First-principles data

Crystal, Space group, System, experiment, Method, Formation energy [eV/atom]
PbZnC8O8N12H20Cl4, P-1, -, -, HSE06+D3, -0.69
Pd3NiSi4, "P21/m, #11", -, -, DFT (r2SCAN), -0.48
Sr3Zn, P4/mmm, -, -, r2SCAN+rVV10, -0.08
NiCaC, "P42/mmc, #131", -, -, DFT (r2SCAN), -0.04
c-Zr3N4, -, -, -, DFT (r2SCAN), -1.75
Mo3N2, Fddd, -, -, r2SCAN+rVV10, -0.44
Ga5CoTb, "P4/mmm, #123", without spin polarization, -, DFT (r2SCAN), -0.46
Nd3Cu4Ge4, Immm, -, -, DFT (r2SCAN), -0.66
Cd3Mg2Se5, "Cmc21, #36", -, -, r2SCAN+rVV10, -1.02
Ga2Pd2Mg7, "C2/m, #12", -, -, DFT (r2SCAN), -0.38
BaPtSn, Pnma, -, -, DFT (r2SCAN), -0.86
BeMgSi2P4, "I-4, #82", -, -, DFT (r2SCAN), -0.44
TiYSi, "P4/nmm, #129", -, -, r2SCAN+rVV10, -0.75
Sc6Sb5Te, "C2/m, #12", -, -, r2SCAN+rVV10, -1.19
CrO2F2, P21/c, -, -, r2SCAN+rVV10, -2.02
PuBaO3, "Pnma, #62", -, "formation enthalpy -1661 kJ/mol (a second-law value, by Knudsen-cell mass spectrometry)", DFT (r2SCAN), -3.34
BeIr, "Pm-3m, #221", -, -, DFT (r2SCAN), -0.58
Er2Sn2O7, Fd-3m, -, -, DFT (r2SCAN), -2.87
FePd13, C2/m, -, -, DFT (r2SCAN), 0.03
monoclinic Cu2GeS3, -, -, "formation enthalpy -213.7 kJ/mol (298 K, EMF with Cu4RbCl3I2 solid electrolyte)", hybrid DFT (HSE06), -0.43
arsenopyrite-type RuSbTe, -, -, -, DFT (r2SCAN), -0.38
monoclinic CoGe, "C2/m, #12", -, -, DFT (r2SCAN), -0.05
CuSr8Ba7O16, "C2/m, #12", -, -, r2SCAN0, -2.66
In4Sb3Se, "I-42m, #121", -, -, r2SCAN+rVV10, -0.21
ZrNi2Zn3, Imm2, -, -, DFT (r2SCAN), -0.33
AlRu2O6, P42/mnm, -, -, DFT (r2SCAN), -1.73
In2MgSe4, "R-3m, #166", -, -, HSE06+D3, -0.88
SnTm2Te, "I41/amd, #141", -, -, hybrid DFT (HSE06), -1.15
AgYGe, "P-62m, #189", -, -, DFT (r2SCAN), -0.72
T′-La2PdO4, I4/mmm, -, -, DFT (r2SCAN), -2.82
V6Fe4Ca3O24, "P-1, #2", -, -, r2SCAN+U, -2.41
InSbSe, "Pm, #6", -, -, r2SCAN+rVV10, -0.41